Computed values

[DFT (r2SCAN)] Zn7S3Se4 [Imm2], +1% biaxial strain in the (001) plane: volume = 21.5 Å³ per atom
[DFT (r2SCAN)] Ag2MgC2O6 [R-3]: volume = 11.0 Å³ per atom
[DFT (r2SCAN)] MgGeZnSe3 [P3m1]: volume = 20.6 Å³ per atom
[DFT (PBEsol)] HfTi2Si3 [C2/c]: volume = 15.3 Å³ per atom
[DFT (r2SCAN)] rock-salt GaTe [Fm-3m]: volume = 25.1 Å³ per atom [measured: GaTe (C2/m): volume = 29.94 Å³/atom (diffraction)]
[DFT (LDA)] alpha-perfluoromethane [C2/c], at 1.5 GPa: volume = 10.2 Å³ per atom [measured: CF4 (C2/c) at ambient pressure: volume = 13.28 Å³/atom (diffraction)]
[PET-OMat-S (machine-learned potential)] SrB2Te4 [I422]: volume = 29.2 Å³ per atom
[PET-OMat-S (machine-learned potential)] Hf2Te [Cmcm]: volume = 22.0 Å³ per atom
[DFT (PBEsol)] HfTa3Zn8 [P3m1]: volume = 14.7 Å³ per atom
[hybrid DFT (HSE06)] Zr4Ti2TaBi [Amm2]: volume = 21.1 Å³ per atom
[DFT (PBEsol)] Ba2ZnBi2 [Ibam], -2.4% uniaxial strain along [010]: volume = 35.8 Å³ per atom [measured: unstrained Ba2ZnBi2 (Ibam): volume = 36.96 Å³/atom (200 K, diffraction)]
[DFT (r2SCAN)] TaVCo3Cu [R3m] (remark: doubtful: the cells may be in different spin or electronic states, so their differences needn't come from the stated change): volume = 12.0 Å³ per atom
[BEEF-vdW] Hf4NiGaN2 [P-6m2]: volume = 15.1 Å³ per atom
[DFT (PBEsol)] K2ScInO4 [P-6m2], -1% biaxial strain in the (0001) plane: volume = 13.7 Å³ per atom
[DFT (PBEsol)] MnCdAl2 [I4/mmm]: volume = 15.3 Å³ per atom
[Stillinger-Weber (force field)] zinc-blende mercury(II) sulfide, -2.4% uniaxial strain along [111]: volume = 24.9 Å³ per atom [measured: unstrained HgS (F-43m): volume = 25.05 Å³/atom (diffraction)]